Sb2O3 in Pnma, no. 62; r²SCAN+rVV10; mean atomic volume 17.2 Å3/atom [measured: Sb2O3 (Fd-3m): volume 17.34 Å³/atom (diffraction)]
Cs2BH4 in P3m1, no. 156; r²SCAN+rVV10; mean atomic volume 29.5 Å3/atom
LiCe2HO3 in Immm, no. 71; DFT (r2SCAN); mean atomic volume 11.9 Å3/atom
La3B2N3 in P2/m, no. 10; DFT-PBEsol; mean atomic volume 16.2 Å3/atom